Calculated properties

With DFT-LDA, we obtain for monoclinic Al1 O3 Sc1 (P21/m) (biaxial ε_∥ = -1.5%, (100) plane) a volume of 11.3 Å³/atom. Measurements on unstrained Al1 O3 Sc1 (Pnma) find a volume of 9.30 Å³/atom (diffraction).

With DFT (PBEsol), we obtain for rhombohedral S3 Te1 Zn4 (R3m) (remark: without LO-TO splitting) a highest zone-center phonon of 333 cm-1.

With MACE-MPA-0+D3(BJ) (machine-learned potential), we obtain for trigonal Cd1 Mg2 Se6 Zn3 (P3m1) a formation energy of -0.84 eV/atom.

With HSE06 hybrid DFT, we obtain for monoclinic Au2 Ca1 Y1 Zn2 (C2/m) a volume of 22.0 Å³/atom.

Calculations on monoclinic Cd2 S1 Se2 Te1 Zn2 (Cm) with DFT (PBEsol) yield a hole mass (harmonic mean over directions) of 0.188 m_e, a shear modulus (Hill average) of 20.66 GPa, a Young's modulus (Hill average) of 55.20 GPa, a highest zone-centre vibration of the computed cell of 289.2 cm⁻¹, an energy of mixing from Zn4SSe2Te and Cd4SSe2Te in the Cm structure of 14.23 meV/atom and a Poisson's ratio (Hill average) of 0.336.

With r2SCAN meta-GGA, we obtain for orthorhombic Ba1 Pd1 Se1 (Cmcm) a density of states within about 0.4 eV of the Fermi level of 0.044 states/eV per atom and a highest zone-centre vibration of the computed cell of 172.4 cm⁻¹.

Calculations on wolframite-type MgMoO4 (P2/c) with DFT (PBEsol) yield a shear modulus (Hill average) of 38.38 GPa, a Young's modulus (Hill average) of 105.3 GPa, a Poisson's ratio (Hill average) of 0.372, a longitudinal speed of sound in a polycrystal of 6.335 km/s and a transverse speed of sound in a polycrystal of 2.860 km/s.

Calculations on B1 BaO (biaxial ε_∥ = +2.4%, (001) plane) with DFT (PBEsol) (remark: without LO-TO splitting) yield a highest zone-center phonon of 139 cm-1. As measured, unstrained BaO (Fm-3m) has a highest zone-centre phonon of 146 cm⁻¹ (infrared TO mode).